Computed values

Task: estimate the r2SCAN meta-GGA result for Cl6 Cr1 Cs2 Ti1 [C2/m] (remark: the magnetic order is undecided).
Answer: total magnetic moment per atom 0.00 Bohr magnetons per atom

Q: What does r²SCAN+U give for CoSb2O4 [P42/mbc]?
A: The total magnetic moment per atom is 0.00 Bohr magnetons per atom.

Task: estimate the HSE06 hybrid DFT result for Br3 Ge1 Tl1 [Pnma].
Answer: theoretical direct band gap 1.53 eV

Q: What does r2SCAN meta-GGA give for Fe1 Sb5 Zr3 [P-62m]?
A: The V/N is 22.6 Å³ per atom.

Task: estimate the r2SCAN meta-GGA result for Na2TlAs [Fm-3m].
Answer: bulk modulus 32 GPa

Task: estimate the r²SCAN, from the elastic constants result for RbZr2HTe2 [P4/mmm].
Answer: polycrystalline longitudinal sound velocity 3.60 km/s, polycrystalline transverse sound velocity 2.11 km/s and Debye characteristic temperature from elastic data 227 K

Task: estimate the r2SCAN meta-GGA result for Ti2Rh6H [Fm-3m].
Answer: E_f -0.62 eV per atom

Task: estimate the an optimally tuned hybrid with spin-orbit coupling result for rhombohedral LaGaO3 [R-3c].
Answer: theoretical energy band gap 6.10 eV
Experiment gives LaGaO3 (Pnma) a band gap of 4.4 eV.

Q: What does DFT (PBE) give for PbCl4 (lead tetrachloride) [P2_1/c]?
A: The total magnetic moment per atom is 0.00 Bohr magnetons per atom.

Task: estimate the r²SCAN+U result for NiPt3O6 [Cmmm].
Answer: E_AFM − EFM at the same geometry -4.1 meV per magnetic atom, Δ(E_AFM − EFM) per +1% volumetric strain -0.02 meV per magnetic atom, ferromagnetic moment size normalised to that in the antiparallel configuration 1.01 and excess volume ΔV/V of the FM configuration over the antiparallel configuration 0.00 %

Q: What does DFT (PBE) give for Nb1 Ta1 Ti2 [Fm-3m]?
A: The E_f is 0.10 eV per atom.

Task: estimate the HSE06 hybrid DFT result for Ca1 I3 Rb1 [Pnma].
Answer: theoretical direct band gap 4.53 eV

Q: What does r²SCAN+rVV10 give for Br6 Mg2 Zr1 [P2_1/m]?
A: The ΔE for Br(s) release is 2.14 eV per atom and the weight loss as bromine in the first decomposition step is 12.9 %.

Q: What does r2SCAN meta-GGA give for As1 Ba1 Fe1 H1 [P4/nmm]?
A: The E_f is -0.68 eV per atom.

Task: estimate the DFT (PBE) result for C1 Cr6 N1 Sb2 [Fm-3m] (spin-unpolarized).
Answer: bulk modulus 222 GPa

Q: What does HSE06 hybrid DFT give for B1 K3 P2 [C2/c]?
A: The theoretical direct band gap is 2.63 eV, the density ρ is 1.79 g/cm³ and the E_compound − E_competing phases is -79 meV atom⁻¹.
In experiments on B1 K3 P2 (monoclinic), the density is 1.802 g/cm³ (single crystal, X-ray density).